{"formula": "tetragonal Zn3Al", "sg": "I4/mmm", "xc": "DFT-r2SCAN", "ρλ figure of merit for basal-plane transport [10⁻¹⁶ Ω m²]": 5.797, "ρλ along the c-axis [10⁻¹⁶ Ω m²]": 6.431}
{"formula": "hexagonal WV4C5", "sg": "P-6m2", "case": "keeping the WMo4C5 lattice", "xc": "DFT-PBEsol", "average nearest-neighbor distance [Å]": 2.175, "⟨d⟩ from the V site to its 6 NNs [Å]": 2.176}
{"formula": "3R-MoSSe", "case": "at 2 GPa", "xc": "r2SCAN+D3(BJ)", "volume change [%]": -3.713}
{"formula": "trigonal MgZn5S5Se", "sg": "P3m1", "xc": "DFT-PBEsol", "static dielectric constant κ": 9}
{"formula": "monoclinic Na3LiCl2I2", "sg": "C2", "xc": "DFT-r2SCAN", "mean high-frequency relative permittivity": 2.462, "zero-frequency electronic refractive index (directional average)": 1.569}
{"formula": "orthorhombic Cu2O3", "sg": "Fdd2", "xc": "DFT-PBEsol", "calculated lowest direct band-gap energy E_dir [eV]": 0.154}
{"formula": "GeTa2C2Sn", "sg": "I-4m2", "xc": "DFT (LDA)", "enthalpy of formation [eV atom⁻¹]": 0.8}
{"formula": "hexagonal LiO", "sg": "P6_3/mmc", "case": "+1% (11-20) biaxial strain", "xc": "BEEF-vdW", "cell volume per atom [A^3/atom]": 8, "measured": "unstrained LiO (P63/mmc): volume 8.37 Å³/atom (diffraction)"}
{"formula": "tetragonal GaPO4", "sg": "I-4", "case": "uniaxial ε_[110] = +1.5%, ε⊥ = 0", "xc": "DFT-HSE06", "calculated lowest direct band-gap energy E_dir [eV]": 6.982, "strain-induced change in total energy [meV atom⁻¹]": 0.123, "stress along the uniaxial loading direction (positive for tension) [GPa]": 0.673, "measured": "unstrained GaPO4 (P3121): band gap 7.1 eV"}
{"formula": "Pt2Pd2Zn", "sg": "C2/m", "xc": "DFT-r2SCAN", "density of states N(E) averaged over approximately EF ± 0.4 eV [states/eV per atom]": 0.912}
{"formula": "rhombohedral Ru2O3", "sg": "R-3c", "xc": "GFN1-xTB (tight binding)", "minimum optical phonon frequency ω_min at the Γ point (imaginary modes negative) [cm-1]": 106.6}
{"formula": "monoclinic ZnHgSe2", "sg": "Cm", "xc": "SCAN", "remark": "doubtful: it includes the strain energy of another functional's geometry", "enthalpy of formation [eV atom⁻¹]": -0.5}
{"formula": "orthorhombic NbCuNi6", "sg": "Cmmm", "case": "-2% (001) biaxial strain", "xc": "vdW-DF2", "density of states N(E) averaged over approximately EF ± 0.2 eV [states/eV per atom]": 0.917}
{"formula": "orthorhombic CsMgAgS2", "sg": "Cmme", "case": "-1.5% (010) biaxial strain", "xc": "r2SCAN+D3(BJ)-ATM+SOC", "cell volume per atom [A^3/atom]": 26}
{"formula": "orthorhombic Sr2Au3Ga", "sg": "Pmm2", "xc": "r2SCAN+rVV10", "remark": "doubtful: it includes the strain energy of another functional's geometry", "enthalpy of formation [eV atom⁻¹]": -0.7}
{"formula": "monoclinic Hf3ZrN4Se2", "sg": "Cm", "xc": "DFT-HSE06", "highest Γ-point phonon frequency of the simulation cell [cm-1]": 695.5, "ΔE_mix vs. P-3m1 Hf2N2Se and P-3m1 Zr2N2Se [meV atom⁻¹]": 0.224}